Computed values

According to r2SCAN, SbTeI (P3m1) has an electronic dielectric constant of 12.88.

According to r²SCAN+rVV10, bismuth orthoborate (No. 167) has an atomic volume of 13 Å^3/atom. Experiment gives BiBO3 (P21/c) a volume of 13.07 Å³/atom (diffraction).

At the r2SCAN level, BaZrN₂ (No. 129) shows an E_f of -1.5 eV/atom.

At the r²SCAN+U level, Hg₂FeWO₆ (No. 12) shows a theoretical minimum direct energy gap of 2.24 eV.

At the r2SCAN level, V₃Te₂ (No. 139) shows an atomic volume of 21 Å^3/atom.

At the PBEsol level, SrCuF₄ (No. 140) shows a largest atomic magnetic moment of 0.70 Bohr magnetons, a saturation magnetization of 0.00 T and a min(E_non-FM) − EFM of -3 meV per magnetic atom.

According to r²SCAN+U+rVV10, K₃Na₂Mn₅O₁₀ (No. 59) has an E_f of -2.0 eV/atom.

According to r²SCAN+rVV10, K₂Ni₃Se₄ (No. 70) has a theoretical density of 4.68 g/cm³, an energy relative to competing phases of -34 meV atom⁻¹ and a cohesive energy of the solid of 3.78 eV/atom.